First-principles data

We ran r²SCAN on CaPd4Al [Cmmm, orthorhombic] and found that its cell volume per atom is 18 Å³ per atom.
When Cu2SnSb2 [P6_3/mmc, hexagonal] is calculated with r²SCAN, the cell volume per atom is 21 Å³ per atom.
We ran r²SCAN on Ba2PdSi [P2_1/m, monoclinic] and found that its cell volume per atom is 32 Å³ per atom.
When Mg2InSbTe2 [Cmc2_1, orthorhombic] is calculated with HSE06, the cell volume per atom is 34 Å³ per atom.
We ran r2SCAN+rVV10 on K2Ni9In7Sb4 [R-3m] and found that its cell volume per atom is 20 Å³ per atom.
We ran HSE06 on Cd2ZnSe3 [Cc, monoclinic] and found that its cell volume per atom is 27 Å³ per atom.
We ran r2SCAN+rVV10 on CaHg2Cd2O4(OH)F [C2/m, monoclinic] and found that its cell volume per atom is 14 Å³ per atom.
When Ni6V2O9 [R-3] is calculated with r2SCAN+U, the cell volume per atom is 10 Å³ per atom.
When GeTe2 [P2_1/c, monoclinic] is calculated with r2SCAN+D4, the cell volume per atom is 35 Å³ per atom.
When Ce2Be17 [R-3m, rhombohedral] is calculated with r²SCAN, the cell volume per atom is 11 Å³ per atom.
We ran r²SCAN on BaYPt4 [F-43m, cubic] and found that its cell volume per atom is 20 Å³ per atom.
We ran r²SCAN on K2PdSe2 [Immm, orthorhombic] and found that its cell volume per atom is 27 Å³ per atom.
When RhZn2Ga [Cmme, orthorhombic] is calculated with r2SCAN+rVV10, the cell volume per atom is 14 Å³ per atom.
When LaTh [P4/mmm, tetragonal] is calculated with r²SCAN, the cell volume per atom is 34 Å³ per atom.
When K2MgSiTe2S2 [P-421m] is calculated with r²SCAN, the cell volume per atom is 29 Å³ per atom.
We ran r²SCAN on Ba3H [P6_322, hexagonal] and found that its cell volume per atom is 45 Å³ per atom.
When K4Pd3S2 [P-3m1, trigonal] is calculated with r²SCAN, the cell volume per atom is 25 Å³ per atom.
When ScInAl2O6 [P2_1/m, monoclinic] is calculated with r²SCAN, the cell volume per atom is 10 Å³ per atom.
When Be2Al3PN6 [P31m, trigonal] is calculated with r²SCAN, the cell volume per atom is 9 Å³ per atom.
When BaPb7Zr7TcO24 [R3, rhombohedral] is calculated with r²SCAN, the cell volume per atom is 14 Å³ per atom.
We ran r²SCAN on PdCd2In [P6_3/mmc, hexagonal] and found that its cell volume per atom is 20 Å³ per atom.
We ran r²SCAN on LaRuOsSi2 [I-4m2, tetragonal] and found that its cell volume per atom is 18 Å³ per atom.
When cubic Laves phase ThIr2 is calculated with r²SCAN, the cell volume per atom is 19 Å³ per atom. Experiment gives it a volume of 18.60 Å³/atom (diffraction).
When SmOI [P4/nmm] is calculated with r²SCAN, the cell volume per atom is 26 Å³ per atom.
We ran r²SCAN on Ba8ScHf3Ta4O24 [P3m1, trigonal] and found that its cell volume per atom is 15 Å³ per atom.
We ran r²SCAN on ZnSiN2 [P-4m2, tetragonal] and found that its cell volume per atom is 10 Å³ per atom.
We ran r²SCAN on NaGa3Ge [P4/mmm, tetragonal] and found that its cell volume per atom is 20 Å³ per atom.
We ran r²SCAN on MnRu2Ga3 [P4/mmm, tetragonal] and found that its cell volume per atom is 14 Å³ per atom.
We ran r2SCAN+rVV10 on SnOF2 [Cmcm] and found that its cell volume per atom is 13 Å³ per atom.
We ran r²SCAN on Ti12Mo4N15 [P-3m1, trigonal] and found that its cell volume per atom is 10 Å³ per atom.
When Y2Te3 [R-3m, rhombohedral] is calculated with r2SCAN+D4, the cell volume per atom is 35 Å³ per atom.
When Y2Zn [Pnma, orthorhombic] is calculated with r²SCAN, the cell volume per atom is 26 Å³ per atom.